We ran r2SCAN+rVV10 on PuOCl₂ (Immm) and found that its hole eff. mass (a direction) is 0.81 m₀, its hole eff. mass (c direction) is 6.5 m₀ and its mh* (∥ b) is 33 m₀.
When HgBrF5 (C2/c) is calculated with r2SCAN+rVV10, the hole effective mass at 7° from the c* axis is 1.6 m₀, the mh at 7° to [100] is 2.3 m₀ and the mh* (∥ b) is 2.5 m₀.
When La₂NICl₂ (C2/m) is calculated with r2SCAN+rVV10, the mh* (∥ b) is 0.81 m₀.
When Na₂AgOsCl₈ (P2/m) is calculated with r2SCAN+rVV10, the effective mass of holes in the [101] direction is 1.1 m₀, the mh* (∥ b) is 1.4 m₀ and the effective mass of holes in a direction inclined at 3° to [10−1] is 40 m₀.
Experimentally, GeS (orthorhombic layered, Pnma) has a hole mass of 1.59 m_e (along b, 77 K, ARPES) and a hole mass of 2.44 m_e (along c, 77 K, ARPES). When GeS (P4₂/mnm) is calculated with DFT-r2SCAN, the hole effective mass in the ab plane is 0.17 m₀ and the hole eff. mass (c direction) is 0.087 m₀.
When RaZnPH (P3m1) is calculated with DFT-r2SCAN, the hole effective mass in the ab plane is 0.60 m₀ and the hole eff. mass (c direction) is 4.1 m₀.
When AgSbF₆ (P-31c) is calculated with DFT-r2SCAN, the hole effective mass in the ab plane is 30 m₀ and the hole eff. mass (c direction) is 6.4 m₀.
We ran DFT-r2SCAN on Dy₃TaO₇ (C222₁) and found that its hole eff. mass (a direction) is 1.1 m₀, its mh* (∥ b) is 2.8 m₀ and its hole eff. mass (c direction) is 3.5 m₀.
We ran DFT-r2SCAN on Sr₂La₃PaN₆ (C2/m) and found that its effective mass of holes in a direction inclined at 2° to [101] is 0.95 m₀, its mh* (∥ b) is 1.1 m₀ and its effective mass of holes in the [10−1] direction is 1.5 m₀.
When CdS (wurtzite, P63mc) is measured, the hole mass is 0.7 m_e (in the basal plane, A valence band) and the hole mass is 0.81 m_e (along c, B valence band). When CdS (P63mc) is calculated with r2SCAN+rVV10, the hole effective mass in the ab plane is 1.2 m₀ and the hole eff. mass (c direction) is 1.3 m₀.
When LiGeTaO5 (C2/c) is calculated with DFT-r2SCAN, the hole effective mass at 3° from the normal to the bc plane is 1.8 m₀, the effective mass of holes at 3° to the c-axis is 4.7 m₀ and the mh* (∥ b) is 14 m₀.
When CsBaFe₃F₁₂ (C2/c) is calculated with r2SCAN+U, the mh* (∥ b) is 12 m₀.